First-principles data

Within RPBE, Nb2PbSrO6 (space group P4/mmm, no. 123) is found to have a near-Fermi-level density of states (DOS, window half-width ≈ 0.4 eV) of 0.321 states/eV per atom. the Cu2La(11-20) surface (space group P6/mmm, no. 191) (film 6.4 angstroms in thickness) was studied in DFT (PBEsol), where its average nearest-neighbor distance equals 2.611 Å, its extent of the slab's atomic coordinates along the surface normal equals 4.130 Å and its minimum interatomic distance equals 2.407 Å. Within DFT (PBEsol), the (11-20) surface of Ru2PtNi (space group P3m1) (5.4 Å film) is found to have a work function Φ of 4.77 eV. A nanosheet of indium tribromide (InBr3) (space group C2/m, no. 12) (1L) was studied in PBE+D3(BJ), where its CBM effective mass equals 0.60 m_e. Within DFT (PBEsol), the SnAg2BaSe4(001) surface (space group I222, no. 23) (film 4.3 angstroms in thickness) (remark: doubtful: it includes the strain energy of another functional's geometry) is found to have an E_surf of 0.33 J/m^2. Within r2SCAN meta-GGA, N substituting for O in Cu2O (space group Pn-3m) (25% N) is found to have an a-axis lattice constant of 4.244 Å, a ⟨d_NN⟩ (dopant site, 4-fold coordination) of 1.813 Å and a volume change per atom of -0.888 %. Os8Cs4O23N (space group C2, no. 5) was studied in DFT (PBEsol), where its near-Fermi-level density of states (DOS, window half-width ≈ 0.4 eV) equals 0.523 states/eV per atom. Li3NaH4 (space group Pm-3m, no. 221) was studied in DFT (PBE) (remark: doubtful: it includes the strain energy of another functional's geometry), where its energy of mixing ΔE_mix (reference states: LiH and NaH, both in space group Fm-3m) equals 58.91 meV per atom. the CuAg(001) surface (space group C2/m, no. 12) (film 4.3 angstroms in thickness) was studied in MACE-MPA-0 (machine-learned potential), where its E_surf equals 0.89 J/m^2. As measured, the (110) surface of Ta (Im-3m) has a work function of 4.8 eV (bcc, (110) face). A (110) slab of elemental tantalum (Ta) (space group Im-3m, no. 229) (film 13.9 angstroms in thickness) was studied in r²SCAN+rVV10, where its work function Φ equals 4.91 eV. In experiments on SnO (P4/nmm), the ionisation energy is 4.65 eV (film, p-type, measured in air, photoelectron spectroscopy in air). A nanosheet of tin(II) oxide (SnO) (space group Pmn2_1, no. 31) (4-layer slab) was studied in rVV10, where its ionization energy equals 5.09 eV. the IrTiSi2(100) surface (space group Pmn2_1, no. 31) (film 3.9 angstroms in thickness) was studied in DFT (PBE), where its average nearest-neighbor distance equals 2.459 Å, its extent of the slab's atomic coordinates along the surface normal equals 2.312 Å and its minimum interatomic distance equals 2.424 Å. A selenium dopant on a bromine site (8-fold site) in ScLuO2Br2 (space group P4mm, no. 99) (1 out of 8) was studied in SevenNet-l3i5+D3(BJ) (machine-learned potential), where its substitutional energy equals 2.06 eV. Within HSE06 hybrid DFT, the CdBaPF(100) surface (space group P4/nmm, no. 129) (film 8.7 angstroms in thickness) is found to have a computed electronic band gap of 1.78 eV. Within DFT (PBEsol), the InSc2YN4(100) surface (space group I-4m2, no. 119) (film 9.2 angstroms in thickness) is found to have an E_surf of 1.05 J/m^2. ilmenite cadmium metastannate was studied in DFT (PBEsol), where its CBM effective mass equals 0.16 m_e.